When C10H2F4O2S in P-1 is calculated with OFR2, the CBM effective mass is 1.08 m₀.
When ZrTaCoSi<sub>2</sub> in I-4m2, no. 119 is calculated with MS0, the computed energy band gap is 0.00 eV.
When FeCoAs in P-62m, no. 189 is calculated with PBEsol, the unit cell dimension a is 5.894 Å, the unit-cell edge length c is 3.544 Å, the mass density is 8.864 g/cm3 and the average nearest-neighbour interatomic distance is 2.293 Å.
When Ti3Ru2Ir in I4/mmm (I4/mmm order with 67% unlike pairs) is calculated with LDA (remark: doubtful: it includes the strain energy of another functional's geometry), the heat of formation is -0.80 eV atom⁻¹.
We ran MACE-MPA-0 (machine-learned potential) on Ni<sub>3</sub>Co<sub>3</sub>Ga<sub>2</sub> in Pmmm, no. 47 and found that its bulk elastic modulus is 162 GPa.
When Pb<sub>3</sub>Si<sub>3</sub>N<sub>8</sub> in P-6, no. 174 (-0.8% (0001) biaxial strain) is calculated with HSE06, the unit cell dimension a is 8.277 Å, the unit-cell edge length c is 3.195 Å, the mass density is 7.165 g/cm3, the average nearest-neighbour interatomic distance is 1.837 Å, the smallest first-neighbour distance of lead is 2.066 Å and the distance from lead to the furthest atom in its first coordination sphere is 2.195 Å.
When Ti<sub>2</sub>CuAl<sub>3</sub> in P6<sub>3</sub>/mmc, no. 194 (sheared by +2.4% between the [11-20] and [0001] axes) is calculated with r2SCAN, the magnetic moment is 0.28 μB per atom.
We ran PBEsol on HgAl<sub>4</sub>As<sub>4</sub>Se in R3m, no. 160 and found that its volume is 23.9 Å³/atom.
When SrMgAg<sub>2</sub>Ga<sub>2</sub> in P-3m1, no. 164 is calculated with PET-OMat-S (machine-learned potential) (remark: without LO-TO splitting), the ω<sub>max</sub>(Γ) is 201 1/cm.
When SrPdP in P63/mmc is calculated with MACE-MPA-0 (machine-learned potential), the bulk elastic modulus is 75 GPa.
We ran HSE06+D3 on C4H5N3O2 in P1 (at 4 GPa) and found that its unit cell dimension a is 3.633 Å, its lattice constant b is 5.406 Å, its unit-cell edge length c is 5.961 Å, its mass density is 1.868 g/cm3, its average nearest-neighbour interatomic distance is 1.167 Å and its smallest first-neighbour distance of carbon is 1.076 Å. Experimentally, C4H5N3O2 (P1) has a = 3.898, b = 5.723, c = 6.267 Å (single crystal, 104.8 K, single-crystal X-ray diffraction, on the paper's own axes).
When platinous sulfide in P4<sub>2</sub>/m, no. 84 (-1% (100) biaxial strain) is calculated with PET-OMAD-S (machine-learned potential), the energy relative to the unstrained structure is 2.234 meV/atom and the mean in-plane stress σ<sub>∥</sub> (positive = tensile) is -2.152 GPa.
When tantalum disulphide in P-6m2, no. 187 (constrained to the TaSe<sub>2</sub> lattice) is calculated with r2SCAN+D3(BJ), the average nearest-neighbour interatomic distance is 2.505 Å and the mean distance d<sub>avg</sub> of the 3 nearest atoms from the S site is 2.505 Å.
When Cd<sub>2</sub>AlIn<sub>3</sub>S<sub>8</sub> in R-3m, no. 166 is calculated with HSE06, the computed energy band gap is 2.50 eV.
When Sr<sub>3</sub>Ca<sub>3</sub>Zn<sub>2</sub> in Pmma, no. 51 is calculated with r2SCAN, the density of electronic states g(E) within roughly 0.4 eV on either side of the Fermi level is 0.937 states/eV per atom.
We ran r2SCAN on Be<sub>2</sub>Hf in P6/mmm, no. 191 (ε_[11-20] = +2.25%, uniaxial) and found that its unit cell dimension a is 3.800 Å, its unit-cell edge length c is 3.139 Å, its mass density is 8.224 g/cm3, its average nearest-neighbour interatomic distance is 2.349 Å, its smallest first-neighbour distance of beryllium is 2.179 Å and its distance from beryllium to the furthest atom in its first coordination sphere is 2.219 Å. When unstrained Be2Hf (AlB2 type, P6/mmm) is measured, a = 3.783, c = 3.163 Å (X-ray diffraction). When unstrained Be2Hf (P6/mmm) is measured, the density is 8.322 g/cm³ (X-ray density).
We ran PET-OMat-S (machine-learned potential) on Ca2MgAu2 in Immm and found that its heat of formation is -0.70 eV atom⁻¹.
We ran HSE06 on MoVS<sub>3</sub>Se in Pm, no. 6 (constrained to the HfVS<sub>3</sub>Se lattice) and found that its density of electronic states g(E) within roughly 0.2 eV on either side of the Fermi level is 0.317 states/eV per atom.
When NdZnIn<sub>3</sub> in I4mm, no. 107 is calculated with PBEsol, the heat of formation is -0.33 eV atom⁻¹.
We ran r2SCAN on Mg2Cd3Te5 in I-4m2 and found that its Hill shear modulus is 13.83 GPa, its Young's modulus E in the Hill approximation is 37.10 GPa, its C11 is 61.72 GPa, its C12 is 22.61 GPa and its C13 is 33.41 GPa.
We ran r2SCAN+D3(BJ) on C18H8N4Te2 in C2/m (-2% biaxial strain in the (001) plane) and found that its unit cell dimension a is 10.83 Å, its lattice constant b is 18.56 Å, its unit-cell edge length c is 3.367 Å, its mass density is 2.643 g/cm3, its average nearest-neighbour interatomic distance is 1.271 Å and its smallest first-neighbour distance of nitrogen is 1.301 Å.
We ran r2SCAN+rVV10 on MgZn<sub>2</sub>Cl<sub>6</sub> in C2/m, no. 12 (-2.25% (001) biaxial strain, out-of-plane dimension fixed) and found that its average nearest-neighbour interatomic distance is 2.444 Å, its smallest first-neighbour distance of zinc is 2.438 Å and its distance from zinc to the furthest atom in its first coordination sphere is 2.450 Å.
We ran HSE06 on K<sub>2</sub>CdZnF<sub>6</sub> in Fm-3m, no. 225 (remark: doubtful) and found that its hole conductivity effective mass (directional harmonic mean) is 1.009 m₀.
We ran r2SCAN on PbSn<sub>4</sub>O<sub>9</sub> in C2, no. 5 and found that its hole conductivity effective mass (directional harmonic mean) is 2.059 m₀.